[GGA-PBEsol] KLaO2 [R3m]: volume = 18.5 Å^3/atom [observed: KLaO2 (R-3m): volume = 18.49 Å³/atom (diffraction)]
[HSE06] HfTaGaC [P-3m1], (11-20)-plane biaxial strain: -1%: electronic DOS in a window of about ±0.2 eV centered on the Fermi energy = 0.241 states/eV per atom, strain energy = 3.636 meV/atom, mean in-plane normal stress in the tension-positive convention = -3.933 GPa
[r²SCAN] Mg3Au2In [P4/mmm]: basal-plane ρ_e-ph at 300 K = 7.223 μΩ-cm, phonon-limited electrical resistivity ρ_c at 300 K = 9.100 μΩ-cm, electron-phonon mass enhancement parameter λ = 0.457, electron MFP at 300 K = 12.97 nm
[HSE06] SrPbSO6 [P312]: lowest zone-center optical phonon frequency (negative if imaginary) = 84.06 cm⁻¹
[GGA-PBEsol] FePt4Ni4 [I4/mmm]: computed bandgap = 0.00 eV
[GGA-PBEsol] CuO [P42/mmc]: volume = 10.7 Å^3/atom [observed: CuO (C2/c): volume = 10.11 Å³/atom (diffraction)]
[LDA] Pb4Se5S3 [Cm] (remark: doubtful: it includes the strain energy of another functional's geometry): mixing energy relative to PbS2 and PbSe2 in the Fd-3m structure = 2.071 meV/atom
[r²SCAN] Ti4Pt4In2BiSb [I-4], +1.5% uniaxial strain along [110]: unit-cell parameter c = 12.41 Å, ρ_calc = 10.47 g/cm³, avg. NN distance r_NN = 2.663 Å, shortest center-to-vertex distance in the Sb coordination polyhedron = 2.660 Å, longest center-to-vertex distance in the Sb coordination polyhedron = 2.669 Å, avg. transverse strain ε_T = -0.473 %
[PET-MAD-S 1.6 (machine-learned potential)] Mg2SbH [P4/nmm] (remark: without LO-TO splitting): maximum zone-center phonon frequency (no LO-TO splitting) = 1174 cm⁻¹
[rev-vdW-DF2] Y2HfC3 [I4/mmm]: heat of formation = -0.38 eV per atom
[HSE06+D3] SnCl3 [C2/m] (remark: without LO-TO splitting): maximum zone-center phonon frequency (no LO-TO splitting) = 382 cm⁻¹
[GGA-PBEsol] Sc4InN2S [P-6m2] (remark: doubtful): intrinsic resistivity at 300 K = 23.8 μΩ-cm
[r²SCAN] GaAlB3N5 [R3m], at 5 GPa: lowest zone-center optical phonon frequency (negative if imaginary) = 129.7 cm⁻¹
[HSE06] Ge3Se [Cmcm]: computed bandgap = 0.00 eV
[HSE06] ordered Hf0.5Zr1.5P [I4mm] (remark: doubtful: it includes the strain energy of another functional's geometry): heat of formation = -1.08 eV per atom
[HSE06] W2Ru [Cmmm]: heat of formation = 0.20 eV per atom